DFT results

PBEsol predicts that Pt3Au (space group P-6m2) has a DOS within ~0.2 eV of E_F of 1.374 states/eV per atom, an average Fermi velocity of 3.478 10⁵ m/s, a polarization-averaged intraband plasma energy of 6.349 eV, a Drude plasma frequency for light polarized in the basal plane of 7.165 eV, a c-axis unscreened plasma energy of 4.272 eV and an orientationally averaged ρλ figure of merit of 5.948 10⁻¹⁶ Ω m².
PBEsol gives LaPdIn2 (space group Fm-3m) a polycrystalline shear wave velocity of 0.945 km s⁻¹ and a θ_D^el of 113.4 K.
SevenNet-l3i5+D3(BJ) (machine-learned potential) gives wurtzite BeS (space group P63mc) (-0.75% biaxial strain in the (11-20) plane) a lowest q = 0 optical phonon frequency ν_opt (minus sign if imaginary) of 146.8 cm^-1.
PBEsol gives AgNaSn2Br6 (space group R3) an effective mass of electrons of 0.68 m0.
HSE06 predicts that ordered In0.75Al0.25P (space group R3m) (at the lattice parameters of In3AlAs4) has a calculated bandgap of 1.19 eV. Measurements on In0.75Al0.25P (alloy, P63mc) find a band gap of 2.05 eV (nanostructure, 300 K, cathodoluminescence).
SevenNet-l3i5 (machine-learned potential) predicts that Sc2PtO2 (space group I4/mmm) has a lowest q = 0 optical phonon frequency ν_opt (minus sign if imaginary) of 49.27 cm^-1.
PBEsol+DMFT predicts that Sr2Cr3As2O2 (space group I-4m2) has a largest lasting magnetic moment of any d shell in the paramagnetic regime of 3.662 Bohr magnetons and a largest instantaneous d-electron local moment of 3.857 Bohr magnetons.
r²SCAN predicts that ordered LaZn0.5Hg0.5HfAs3 (space group Pm) has a ΔH_f of -1.02 eV per atom.